How well do first-principles methods describe Hg2NBr (P63/mmc)?

Lattice constant c
- calculated, DFT-HSE06: 11.3 Å
- calculated, DFT-r2SCAN: 11.3 Å
- measured: 11.26 Å (diffraction)

Lattice constant a
- calculated, DFT-HSE06: 6.672 Å
- calculated, DFT-r2SCAN: 6.671 Å
- measured: 6.65 Å (diffraction)